Calculated properties

[r2SCAN] Ca5CuPb3 intermetallic [P63/mcm], (11-22)-oriented surface: vacuum work function = 3.1 eV
[r2SCAN+rVV10] gadolinium telluride GdTe3 [Cmcm]: Λ50 at room temperature (phonon BTE, r2SCAN) = 13.0 nm, τ_4ph⁻¹/τ_tot⁻¹ for heat-carrying modes (r2SCAN-BTE, T = 300 K) = 15.3 %
[r2SCAN+U] LiGdMo2O8 [P2/c]: shear modulus G = 35 GPa, E-modulus = 92 GPa
[r2SCAN] calcium manganese oxide Ca2MnO4 [I4/mmm], (001)-oriented surface: γ_surf = 0.9 J/m²
[HSE06, of the electrons alone, at long wavelengths] sodium indium telluride NaInTe2 [I4/mcm]: birefringence magnitude = 0.442, refractive index = 2.769
[r2SCAN+rVV10] Li2CdI4 [Pnma], (010) surface: γ_surf = 0.2 J/m²
[r2SCAN, Reuss's bound at 300 K] barium copper nitride BaCuN [C2/c]: r2SCAN Reuss-averaged bulk modulus at room temperature = 54.7 GPa
[r2SCAN] NbMo intermetallic [Pm-3m]: magnetic moment per atom = 0.0 μ_B/atom
[r2SCAN+U] scandium vanadium oxide ScV15O24 [P1]: ρ = 4.84 g cm⁻³, decomposition energy ΔEd (compound minus competing phases) = 10 meV atom⁻¹
[DD-r2SCANH] potassium titanium oxide K2Ti4O9 [C2/m]: computed band-gap energy = 5.8 eV; vs experiment: band gap 3.54 eV (optical absorption edge)
[HSE06] lithium molybdenum oxide LiMo2O4 [Imm2]: cell volume per atom = 10 Å3/atom
[HSE06] CaLaAlO4 [I4mm]: computed Eg (direct) = 4.93 eV
[r2SCAN] hafnium nitride Hf7N8 [P-1], (11-2)-oriented surface: vacuum work function = 2.2 eV
[HSE06] ordered GaSb0.5P0.5 [I-42d]: computed band-gap energy = 1.6 eV
[r2SCAN+D4] kaolinite (Al2Si2O5(OH)4): shear modulus G = 29 GPa, E-modulus = 77 GPa; vs experiment: shear modulus 19.7 GPa (kaolinite), Young's modulus 51.97 GPa (kaolinite)
[r2SCAN] Sc3Al5O12 [R-3]: optical dielectric constant = 3.66, frequency of the lowest-lying optic mode at the zone centre = 152 cm⁻¹, maximum zone-center phonon frequency with LO-TO splitting = 831 cm⁻¹, mean polar phonon frequency = 349 cm⁻¹